Calculated properties

Pb3CdSe4 (R-3m), temperature: 600, bands: hse06, doping: 19; Boltzmann transport with scattering in proportion to the density of states (r2SCAN's bands fitted to HSE06's, with spin-orbit coupling); Seebeck coefficient with 10¹⁹ electrons per cm³ at 600 K, with scattering in proportion to the density of states -159 μV/K; Seebeck coefficient with 10¹⁹ holes per cm³ at 600 K, with scattering in proportion to the density of states 121 μV/K
PdAl2 (Fm-3m); r2SCAN; shear modulus 39 GPa; Young's modulus 105 GPa
BaCdSe$_2$ (barium cadmium selenide) (Pnma, No. 62), gap: HSE06, wavelength: 2000, pitch: 900, height: 1000; r2SCAN+rVV10 with the gap of HSE06, with independent particles; film's refractive index n at 2000 nm 2.50; film's extinction coefficient k at 2000 nm 0.00
PbSb2O6-type strontium metaantimonate; r2SCANh; calculated least direct gap 4.99 eV; calculated band gap with spin-orbit coupling 4.73 eV; density 5.46 g/cm³; energy above competing phases -103 meV/atom [experiment: band gap = 5.0 eV (powder, optical)]
Hf1 Se4 Te1 (P2/m, No. 10); AMSET without the carriers' screening of phonons (r2SCAN's bands fitted to HSE06's, with spin-orbit coupling); mobility of holes at 300 K by AMSET 100 cm²/(V s); peak power factor with holes at 300 K by AMSET 7.6 μW/(cm K²); Seebeck coefficient with 10¹⁹ holes per cm³ at 300 K by AMSET 221 μV/K; peak figure of merit with holes at 300 K for an assumed lattice 0.19; mobility of holes at 300 K by AMSET along the second-best axis 37 cm²/(V s); rate at which polar phonons scatter holes in the pure crystal at 300 K 60.8 per ps
Nb$_4$V$_2$Si$_5$ (niobium vanadium silicide) (Ibam, No. 72); r2SCAN; volume 14.6 Å³ per atom
alpha-sodium aluminate; G0W0@r2SCAN; calculated least direct gap by G0W0 with spin-orbit coupling 8.52 eV; calculated excess of the least direct gap over the band gap by G0W0 with spin-orbit coupling 0.00 eV
Cu2 Si1 Te4 Zn1 (I$\bar{4}$, No. 82), temperature: 300; r2SCAN; lattice thermal conductivity along c at 300 K by the Boltzmann equation in r2SCAN 7.69 W/(m K)
MgAl$_2$Te$_4$ (magnesium aluminum telluride) (I$\bar{4}$, No. 82); r2SCAN's bands fitted to HSE06's (with spin-orbit coupling); band gap of the bands used, in HSE06 with spin-orbit coupling 2.67 eV
BeHgSi2Sb4 (I-4); HSE06; calculated least direct gap 1.10 eV
Y-Pt compound Y$_3$Pt (Pnma, No. 62), (031) facet; r2SCAN; surface energy 1.06 J/m²
La$_3$ZrO (lanthanum zirconium oxide) (Pm$\bar{3}$m, No. 221); r2SCAN+rVV10; volume 26.0 Å³ per atom